| crystal | space group | case | functional | remark | result | lab value |
|---|---|---|---|---|---|---|
| PaSb₂ | P4/nmm | - | DFT-r2SCAN | - | formation energy -0.63 eV/atom | - |
| ThCo2Ni3 | P6/mmm | double counting: fixed, kelvin: 600 | PBEsol+DMFT at 600 K with a fixed double counting, paramagnetic | - | paramagnet's gap by DMFT 0.0 eV; mass enhancement by DMFT 1.8; electronic heat capacity coefficient γ by DMFT, per formula unit 59.7 mJ/(mol K²); paramagnet's largest lasting local moment along one axis by DMFT 0.6 μB; largest instantaneous local moment along one axis by DMFT 1.52 μB | - |
| Zn₂Mg₄Sr₃N₆ | P3̄m1 | - | DFT-HSE06 | - | calculated least direct gap 2.25 eV | - |
| BaAlBO4 | R3 | - | DFT-r2SCAN | - | formation energy -3.09 eV/atom | - |
| Ni₂K₅F₁₁ | P4mm | - | r²SCAN+U | - | volume 15.9 Å³/atom | - |
| CdI2-type GeI₂ | P3̄m1 | - | DFT-r2SCAN | - | volume 37.7 Å³/atom | GeI2 (P-6m2): volume = 32.94 Å³/atom (diffraction) |
| La2HgBi4 | I-4m2 | no spin | DFT-r2SCAN | - | shear modulus 21 GPa; Young's modulus 57 GPa | - |
| α-HfNBr | - | - | DFT-r2SCAN | - | net magnetic moment 0.00 μB/atom | - |
| PbZrO3 | Pnma | - | DFT-HSE06 | - | calculated least direct gap 3.36 eV | - |
| NaFe2F6 | C2 | - | r²SCAN+U | - | volume 12.8 Å³/atom | - |
| BaLi₂O₂ | P3̄m1 | - | r²SCAN+rVV10 | - | net magnetic moment 0.00 μB/atom | - |
| Co₂NbScSb₂ | I4̄2d | - | DFT-PBE | - | volume 18.1 Å³/atom | - |
| InSbSe₃ | Pnma | - | a fit to the RPA's screening (on r²SCAN's bands) | - | inverse range of the screening 1.19 Å⁻¹ | - |
| RaCsF₃ | R3c | - | DD-r²SCANH with spin-orbit coupling | - | excess of the least direct gap over the band gap by DD-r2SCANH 0.00 eV | - |
| MnO | Cmc2₁ | - | r²SCAN+U | - | formation energy -1.97 eV/atom | MnO (cubic, Fm-3m): formation enthalpy = -385.1 kJ/mol (298 K) |
| ZrMgF₆ | Cmcm | - | DFT-r2SCAN | - | volume 17.3 Å³/atom | - |
| ScY₃O₄Br₄ | Amm2 | - | vdW-DF3-opt2 | - | formation energy -3.04 eV/atom | - |
| AuNi₂F₆ | C2/m | - | r²SCAN+U | - | largest atomic moment 1.71 μB; magnetisation 0.30 T; lead of parallel spins over the best other order 4.3 meV per magnetic atom | - |
| NbOBr2 | P-1 | - | r²SCAN+rVV10 | - | density 4.89 g/cm³; energy above competing phases -39 meV/atom; cohesive energy 4.92 eV/atom | - |
| Ta₂LuKO₇ | I4̄m2 | - | DFT-HSE06 | - | net magnetic moment 0.00 μB/atom | - |
| RhFeMnCl₆ | P2₁2₁2 | - | a study of an altermagnet's splitting in HSE06 (with r²SCAN+rVV10's k-mesh correction) | from a coarse k-mesh | mean altermagnetic splitting in HSE06 0.090 eV | - |
| Hg₃S₂ | P3₂21 | - | HSE06+D3 | - | calculated band gap 1.75 eV | - |
| ThCBr | P21/c | - | r²SCAN+rVV10 | - | net magnetic moment 0.00 μB/atom | - |
| CsVMo2O8 | P-3m1 | - | r²SCAN+U | - | net magnetic moment 0.00 μB/atom | - |